Computed values

formula	symmetry	case	theory	result	experiment
Y17Zr6TiO36	P1	-	r²SCANh	calculated Eg 1.42 eV	-
rock-salt SnSe	Fm-3m	-	r²SCAN+rVV10	formation energy -0.44 eV/atom	SnSe (Pnma): formation enthalpy -91 kJ/mol (298 K, thermochemical tables)
Ba₄Bi₃MgO₁₂	Im3̄m	(310) surface	r2SCAN	surface energy γ 0.91 J m-2	-
rorisite (CaClF)	-	-	r²SCAN+rVV10	shear modulus G 33 GPa; Young's modulus 84 GPa	-
Sc2Zn3Al3	Pmmm	-	r²SCAN+rVV10	ρ 4.61 g/cm3; energy relative to competing phases 28 meV atom⁻¹; cohesive energy 3.49 eV/atom; density of states at the Fermi energy 0.41 per eV per atom	-
Pb3Sn	P-4m2	-	r²SCAN+rVV10	ρ 7.78 g/cm3; energy relative to competing phases 207 meV atom⁻¹; cohesive energy 2.99 eV/atom; density of states at the Fermi energy 0.19 per eV per atom	-
V₃O₅	P1̄	-	r²SCAN+U	site magnetic moment (max.) 1.53 Bohr magnetons; net magnetization 0.71 T; min(E_non-FM) − EFM 10 meV per magnetic atom	V3O5 (P2/c): ordered moment 0.67 μB (for V, 1.5 K, neutron powder diffraction)
B₄PF₉	Pnma	(100) surface	r2SCAN	ionization potential (IP) 7.85 eV	-